B1 lead sulphide
functional: HSE03
calculated min. direct gap: 0.597 eV
measured: smallest direct gap 0.41 eV (rocksalt, 300 K, direct)

ordered LiTa0.5Nb0.5O3 (space group R-3), +1% (10-10) biaxial strain
functional: HSE06@PBE
calculated min. direct gap: 4.806 eV

zinc blende gallium(III) phosphide
functional: HSE06
calculated min. direct gap: 2.547 eV
measured: smallest direct gap 2.78 eV (E0 end point of the alloy series)

NaSc2AgO4 (space group C2/m)
functional: WC
calculated min. direct gap: 2.868 eV

rhombohedral tungsten disulphide
functional: rev-vdW-DF2
calculated min. direct gap: 1.875 eV
measured: smallest direct gap 2.06 eV (3R, 77 K, A exciton transition energy, exciton binding not added)

bismuth niobate (space group Cmmm), external pressure of 16 GPa
functional: HSE03
calculated min. direct gap: 1.761 eV
measured: BiNbO4 (P-1) at ambient pressure: band gap 3.36 eV (powder, diffuse reflectance)

Pb5CdTe6 (space group C2/m), +2% strain along [100], no Poisson relaxation
functional: HSE06@PBE
calculated min. direct gap: 1.346 eV

titania (space group P3_121), under uniaxial strain of +1% in the [11-20] direction
functional: PBE0
calculated min. direct gap: 5.917 eV
measured: unstrained TiO2 (anatase, I41/amd): smallest direct gap 3.5 eV

AlB5N6 (space group Cm), external pressure of 16 GPa
functional: HSE06@PBE
calculated min. direct gap: 7.249 eV

InGaAlP3 (space group Cm), -0.75% (100) biaxial strain
functional: HSE06@PBE
calculated min. direct gap: 2.289 eV

ZrPtS4 (space group P2/m), +3% strain along [010], no Poisson relaxation
functional: HSE03
calculated min. direct gap: 1.579 eV

ordered BiSc0.5In1.5N3 (space group C2)
functional: GW (G0W0@PBE)
calculated min. direct gap: 0.571 eV

thallium gallium diselenide (space group I222), under uniaxial strain of +1% in the [010] direction
functional: HSE06@PBE
calculated min. direct gap: 1.088 eV

tungsten trisulphide (space group P-42_1m)
functional: r2SCAN
calculated min. direct gap: 1.334 eV

Al4Sb3P (space group P-43m), on the lattice of Ga4Sb3P
functional: PBEsol
calculated min. direct gap: 0.818 eV

HfSSe, sheet
functional: HSE06
calculated min. direct gap: 2.463 eV